Simulation summary

According to r²SCAN, HgIn2Se2 [P-6m2] has a mean atomic volume of 32.4 A^3/atom.

At the r2SCAN, of the electrons alone, at long wavelengths level, LiTaF₆ [R3̄] shows a refractive index of 1.461 and an optical anisotropy Δn of 0.002.

According to r2SCAN+rVV10, GeBrF [P2₁2₁2₁] has an ω_max(Γ) without LO-TO splitting of 439 cm⁻¹, a phonon frequency ω of the strongest Raman-active mode with 120 < ω < 400 cm⁻¹ of 199 cm⁻¹, a differential Raman cross-section per unit volume of the most intense peak between 120 and 400 cm⁻¹ of 1088.7 10⁻⁹ per cm and steradian, a total Raman efficiency S_tot in the 120–400 cm⁻¹ window without LO lines of 1600.1 10⁻⁹ per cm and steradian and a Raman area ratio A_peak/A_total (strongest peak within 120–400 cm⁻¹ over full spectrum) of 38 %.

According to r2SCAN+rVV10, SrCuSbOSe₂ [P2₁/m] has a calculated energy gap of 1.30 eV.

According to r²SCAN, Ru₂ZnSi [Fm3̄m] has a magnetization M of 0.00 μB/atom.

Measurements on CaAu2Ge2 (ThCr2Si2 type, I4/mmm) find a density of 9.58 g/cm³ (X-ray density, X-ray diffraction). According to DFT-LDA, CaAu₂Ge₂ [P4/nmm] has a density ρ of 9.80 g/cm^3 and a density of states at the Fermi level of 0.34 per eV per atom.

At the r²SCAN level, LaTh₂ [R3̄m] shows a ΔEf of 0.01 eV atom⁻¹.

According to r²SCAN, MgCuGe [P4/nmm] has a lowest of the three principal plasma energies of 4.82 eV, a fraction of incident solar radiation absorbed by a flat surface of 40 %, a localized surface plasmon resonance quality factor −ε1/ε2 at 250 nm of 0.80, a spectral reflectance at 250 nm of 59 % and a daylight transmittance at a film thickness of 10 nm of 55 %.

At the r²SCAN level, Pb3Ti3O6(BO3)2 [P31m] shows a magnetization M of 0.00 μB/atom.

As measured, YTl (Pm-3m) has a volume of 26.39 Å³/atom (diffraction). According to PBEsol, at 300 K with vibrations, B2 YTl has a vibrationally corrected PBEsol equilibrium volume at 300 K of 26.46 A^3/atom.

According to a learned potential, harmonic, on a structure that the potential relaxed and DFT didn't, PtSiSb [P21/c] (element: Sb) has a lowest zone-center optical phonon frequency (MLIP, imaginary shown as negative) of 77 cm⁻¹, a highest zone-centre mode wavenumber from an ML force field neglecting LO/TO splitting of 445 cm⁻¹, a minimum phonon frequency over cell-doubling q-points with a machine-learned interatomic potential (negative values denote imaginary frequencies) of 45 cm⁻¹, a wavenumber of the largest imaginary mode from a machine-learned force field (written as negative, 0 if absent) of 0 cm⁻¹, a phonon ω_max (MLIP) of 445 cm⁻¹ and an average vibrational frequency calculated with a machine-learned force field of 207 cm⁻¹.

At the HSE level, Na₂Sn₂O₃ [R32] shows a calculated smallest direct band-gap energy Eg,dir of 2.32 eV, a density ρ of 4.43 g/cm^3 and a ΔE vs. competing phases of 126 meV per atom.

According to r2SCAN+rVV10, KMg₄As₃ [P4/mmm] has a ΔE vs. competing phases of 29 meV per atom.

At the GGA-PBEsol level, Ti₄CdInC₂ [P6̄m2] shows a mean atomic volume of 14.6 A^3/atom.

As measured, Hg3ZrSe2Cl6 (P21/c) has a volume of 27.17 Å³/atom (diffraction). According to HSE06+D3, Hg3ZrSe2Cl6 [P21/c] has a mean atomic volume of 26.5 A^3/atom.

According to strained cells' levels (r2SCAN, without spin-orbit coupling), ZnAl₂As₄ [P2₁] (temperature: 300, bands: hse06, carriers: holes, doping: 19) has a hole deformation potential of 1.4 eV.